Calculated properties

CaMg2GaN3 in Cm / HSE06 / calculated E<sub>g</sub> (direct) 2.41 eV
ordered Ta<sub>0.5</sub>Nb<sub>0.5</sub>OCl<sub>2</sub> in C2, no. 5 / HSE06 / calculated E<sub>g</sub> (direct) 1.80 eV
F<sub>6</sub>MgPb<sub>2</sub> in P-3m1, no. 164 / HSE06 / calculated E<sub>g</sub> (direct) 6.27 eV
rock-salt LiCl in Fm-3m / HSE06 / calculated E<sub>g</sub> (direct) 7.78 eV / ρ<sub>calc</sub> 2.11 g/cm^3 [experiment: band gap 9.4 eV (NaCl structure), density 2.07 g/cm³ (theoretical density)]
Ba<sub>5</sub>Hf<sub>3</sub>O<sub>15</sub>Sb<sub>2</sub> in Cm, no. 8, treated as non-magnetic / r2SCAN / calculated E<sub>g</sub> (direct) 2.90 eV
SeO2 in P212121 / HSE06 / calculated E<sub>g</sub> (direct) 4.82 eV
BrCdF in P4/nmm, no. 129 / r2SCAN+rVV10 / calculated E<sub>g</sub> (direct) 2.80 eV
BiTeF in P3m1 / HSE06 / calculated E<sub>g</sub> (direct) 1.62 eV
TaBO4 in I41/amd / HSE06 / calculated E<sub>g</sub> (direct) 5.30 eV / ρ<sub>calc</sub> 8.05 g/cm^3 [experiment: density 7.86 g/cm³ (behierite)]
CClFMo<sub>2</sub> in P3m1, no. 156 / HSE06 / calculated E<sub>g</sub> (direct) 0.89 eV
clinobarylite (BaBe<sub>2</sub>O<sub>7</sub>Si<sub>2</sub>) / HSE06 / calculated E<sub>g</sub> (direct) 7.98 eV
CuMnS<sub>2</sub>Tl in I-4m2, no. 119 / HSE06 / calculated E<sub>g</sub> (direct) 2.14 eV / calculated band-gap energy (incl. SOC) 1.94 eV
NaGaSe2 in I-42d / r2SCAN+rVV10 / calculated E<sub>g</sub> (direct) 2.37 eV
F<sub>6</sub>Hg<sub>3</sub>Sn in R-3, no. 148 / HSE06 / calculated E<sub>g</sub> (direct) 3.31 eV
AgBaS<sub>3</sub>Y in C2/m, no. 12 / HSE06 / calculated E<sub>g</sub> (direct) 1.91 eV
Cl<sub>4</sub>H<sub>4</sub>InN in I4<sub>1</sub>/a, no. 88 / HSE06+D3 / calculated E<sub>g</sub> (direct) 5.20 eV / ρ<sub>calc</sub> 2.48 g/cm^3 / energy above the convex hull of competing phases -3 meV atom⁻¹
Sb2Se2S in R-3m / HSE06 / calculated E<sub>g</sub> (direct) 0.52 eV [experiment: Sb2Se2S (alloy, Pnma): band gap 1.25 eV (nanostructure, optical absorption)]
CN<sub>4</sub>Si<sub>2</sub> in Aea2, no. 41 / HSE06 / calculated E<sub>g</sub> (direct) 5.82 eV
InPSZn in Pmn2<sub>1</sub>, no. 31 / HSE06 / calculated E<sub>g</sub> (direct) 1.82 eV / ρ<sub>calc</sub> 4.41 g/cm^3 / energy above the convex hull of competing phases 45 meV atom⁻¹
InO<sub>6</sub>TaTi in P2<sub>1</sub>/c, no. 14 / HSE06 / calculated E<sub>g</sub> (direct) 5.13 eV / ρ<sub>calc</sub> 7.09 g/cm^3 / energy above the convex hull of competing phases 17 meV atom⁻¹
ordered ZnGe<sub>0.5</sub>Si<sub>0.5</sub>As<sub>2</sub> in C2, no. 5 / r2SCAN+rVV10 / calculated E<sub>g</sub> (direct) 1.14 eV
AgAuHgS<sub>2</sub> in C2/c, no. 15 / r2SCAN+rVV10 / calculated E<sub>g</sub> (direct) 1.10 eV
rubidium lead trichloride in R3c, no. 161 / HSE06 / calculated E<sub>g</sub> (direct) 3.71 eV
lead indium tantalate in R3, no. 146 / r2SCAN / calculated E<sub>g</sub> (direct) 3.35 eV